TaNb₂N₃ (tantalum niobium nitride) (P6̄m2, #187) was studied in DFT (PBEsol), where its mean atomic volume equals 10.6 Å³/atom.

Within DFT-LDA, Al3InSb3N (R3m) is found to have a mean atomic volume of 23.8 Å³/atom.

Within r2SCAN meta-GGA, CuPt-ordered In₀.₅Ga₀.₅Sb is found to have a mean atomic volume of 32.0 Å³/atom.

Within r2SCAN meta-GGA, Ag₂AlGaTe₄ (silver aluminum gallium telluride) (I4̄, #82) is found to have a mean atomic volume of 30.7 Å³/atom.

AlB₃Sb₄ (P4̄3m, #215) was studied in DFT (PBEsol), where its mean atomic volume equals 20.7 Å³/atom.

Within EAM (force field), TaW intermetallic (Cmmm, #65) is found to have a mean atomic volume of 16.8 Å³/atom.

Within PET-OMat-S (machine-learned potential), NiCu6 (C2/m) is found to have a mean atomic volume of 11.6 Å³/atom.

When SiO2 (P3221) is measured, the volume is 13.03 Å³/atom (diffraction). Within Tersoff (force field), α-quartz silica (P3₂21, #154) is found to have a mean atomic volume of 13.7 Å³/atom.

As₃GaIn₅P₃ (Cm, #8) was studied in DFT (PBE), where its mean atomic volume equals 27.3 Å³/atom.

ordered Al₀.₅Ga₀.₅N (P3m1, #156) was studied in DFT (PBEsol), where its mean atomic volume equals 10.9 Å³/atom.

When Cu2O (Pn-3m) is measured, the volume is 12.97 Å³/atom (diffraction). cuprite copper(I) oxide was studied in SevenNet-l3i5 (machine-learned potential), where its mean atomic volume equals 13.1 Å³/atom.

CoCuAl₂ intermetallic (P4/mmm, #123) was studied in r2SCAN meta-GGA, where its mean atomic volume equals 12.2 Å³/atom.

Within PET-OMat-S (machine-learned potential), rhombohedral nickel carbide is found to have a mean atomic volume of 9.8 Å³/atom.

BaSrTi2O6 (I4mm) was studied in RPBE, where its mean atomic volume equals 13.3 Å³/atom.

ordered Si₀.₅Sn₀.₅ (P6₃mc, #186) was studied in DFT (PBEsol), where its mean atomic volume equals 27.2 Å³/atom.

As measured, CuZn (Pm-3m) has a volume of 12.77 Å³/atom (diffraction). Within DFT (PBEsol), beta-brass (CuZn) (Pm3̄m, #221) is found to have a mean atomic volume of 12.4 Å³/atom.